DFT results

HSE06+D3 predicts that CBrN [Pmmn] (+1.6% biaxial strain in the (010) plane) has a computed smallest direct gap of 6.529 eV, an energy relative to the unstrained cell of 0.814 meV/atom and a mean in-plane stress, positive in tension of 0.406 GPa.
rVV10 predicts that triclinic C18H12N6NiS4 [P-1] (P = 4 GPa) (remark: doubtful: the cell isn't fully relaxed) has a computed smallest direct gap of 0.990 eV.
r2SCAN+SOC predicts that monoclinic Li4Ba2SrCaBi4 [C2/m] has a computed smallest direct gap of 0.482 eV.
LAK predicts that tetragonal CSe2 (carbon diselenide) [P42/mnm] has a computed smallest direct gap of 2.390 eV.
HSE12s gives rhombohedral CaNiF6 [R-3] a computed smallest direct gap of 5.014 eV.
PBEsol+D3(BJ) predicts that Ba2SiO4 [P21/m] has a computed smallest direct gap of 4.424 eV.
HSE06+D3 predicts that monoclinic MgV2O2F8 [C2/m] (under biaxial strain of -2% in the (001) plane) has a computed smallest direct gap of 5.487 eV, an energy relative to the unstrained cell of 3.661 meV/atom and a mean in-plane stress, positive in tension of -1.759 GPa.
evGW@r2SCAN predicts that orthorhombic Mg2InSbN4 [Pmn21] has a computed smallest direct gap of 2.439 eV.
vdW-DF3-opt1 gives hexagonal tungsten silicide (uniaxial ε_[0001] = +2%, ε⊥ = 0) (remark: doubtful: the gap is so narrow that the bands may be crossed or inverted) a computed smallest direct gap of 0.637 eV.
r²SCAN gives tetragonal Sr2CaPBi [P4/mmm] a computed smallest direct gap of 0.295 eV.
PBEsol gives hexagonal Li2NbVS4 [P-6m2] (same cell size and shape as Li2NbVSe4) (remark: doubtful: the gap is so narrow that the bands may be crossed or inverted) a computed smallest direct gap of 0.396 eV.
rVV10 predicts that rhombohedral UO2F2 (uranyl difluoride) [R-3m] has a computed smallest direct gap of 2.247 eV.
DD-PBE0 predicts that Al6Se5S [P3m1] (-1.5% biaxial strain in the (0001) plane) has a computed smallest direct gap of 3.354 eV.
HSE06 gives trigonal TiSnPtSe6 [P312] (P = 2 GPa) a computed smallest direct gap of 0.779 eV.
PBEsol gives monoclinic Mg2ZnHgSe4 [Cm] (+1% strain applied along the [100] axis) a computed smallest direct gap of 0.948 eV.
evGW0@r2SCAN predicts that Sc2Ge2O7 [C2/m] (at 9 GPa) has a computed smallest direct gap of 7.373 eV.
HSE06 gives InGa3P2Sb2 [Cmm2] (+1.5% uniaxial strain along [100]) a computed smallest direct gap of 0.572 eV.
CAM-B3LYP predicts that TeAsBr [C2/m] (remark: doubtful: the k-mesh, or the interpolation on it, may be too coarse) has a computed smallest direct gap of 4.160 eV.
HSE06 predicts that rhombohedral Be3CdHg3S7 [R3m] has a computed smallest direct gap of 1.215 eV.
mBEEF gives ramsdellite titania a computed smallest direct gap of 3.120 eV. When TiO2 (anatase, I41/amd) is measured, the smallest direct gap is 3.98 eV (experiment quoted from earlier work).
DSH predicts that Pb2MgZnS4 [Pm] has a computed smallest direct gap of 3.525 eV.
B3LYP gives trigonal LaAg3Sb2 [P-3m1] (remark: doubtful) a computed smallest direct gap of 1.125 eV.
LDA predicts that rhombohedral Ti2PtNiSi2 [R3m] (+2.4% strain applied along the [11-20] axis) has a computed smallest direct gap of 1.193 eV.
MS-B86bl predicts that rhombohedral GaAl3BP5 [R3m] has a computed smallest direct gap of 1.459 eV.
AM05 gives O3-NaScO2 a computed smallest direct gap of 4.640 eV.
DD-RSH-CAM predicts that monoclinic C6H9N3S2 [P21] (P = 1 GPa) has a computed smallest direct gap of 4.050 eV.
HSE06 gives tetragonal Rb2AgBr7 [I4/mmm] a computed smallest direct gap of 1.310 eV and a hole mass (harmonic mean over directions) of 0.559 m_e.
MN15-L predicts that rhombohedral Ga2Al3NP4 [R3m] (same cell size and shape as Ga2Al3NAs4) has a computed smallest direct gap of 0.708 eV.
non-SCC DFTB+LJ (tight binding) predicts that phenanthrene (C14H10) (P = 4 GPa) has a computed smallest direct gap of 3.229 eV.
TASK gives PdSe2F2 [P-1] a computed smallest direct gap of 0.686 eV.
DD-RSH-CAM predicts that trigonal TlMgSbBr6 [P312] (P = 0.5 GPa) has a computed smallest direct gap of 4.146 eV.
HSE06 gives monoclinic HgMg2Zn2SeTe4 [Cm] a computed smallest direct gap of 1.148 eV.